{"compound": "CaMg2Bi2", "space_group": "#164", "system": "+1% (0001) biaxial strain", "experimental value": "unstrained CaMg2Bi2 (P-3m1): volume = 29.76 Å³/atom (diffraction)", "method": "PET-OMAD-S (machine-learned potential)", "volume [Å³/atom]": 29.9}
{"compound": "LiI", "space_group": "Fm-3m", "experimental value": "volume = 27.00 Å³/atom (diffraction)", "method": "r2SCAN", "volume [Å³/atom]": 26.9}
{"compound": "TaSnS4", "system": "sheet, +1.5% uniaxial strain in its plane, at right angles to a shortest lattice vector, other dimensions held", "method": "CHGNet 0.3.0 (machine-learned potential)", "energy relative to the unstrained cell [meV/atom]": 0.761, "uniaxial stress, positive in tension [N/m]": 0.371}
{"compound": "TiSiC2", "space_group": "#156", "method": "PBEsol", "hole mass (harmonic mean over directions) [m_e]": 0.334, "shear modulus (Hill average) [GPa]": 77.91, "Young's modulus (Hill average) [GPa]": 204.3, "elastic constant C11 [GPa]": 346.0, "elastic constant C12 [GPa]": 131.2}
{"compound": "CuPt-ordered InGaAs2", "system": "+1.2% (0001) biaxial strain", "method": "PBEsol", "remark": "without LO-TO splitting", "top optical phonon [cm-1]": 246}
{"compound": "In4GaPAs4", "space_group": "#160", "system": "+1.2% strain applied along the [0001] axis", "method": "PET-OMat-S (machine-learned potential)", "energy relative to the unstrained cell [meV/atom]": 1.201, "uniaxial stress, positive in tension [GPa]": 1.121}
{"compound": "Sn4C9Si3", "space_group": "#156", "method": "MS2", "remark": "doubtful: it includes the strain energy of another functional's geometry", "energy of formation [eV/atom]": 0.89}
{"compound": "Mg4CuSe5", "space_group": "I4/mmm", "system": "+0.75% biaxial strain in the (001) plane", "method": "PET-OMat-S (machine-learned potential)", "volume [Å³/atom]": 20.4}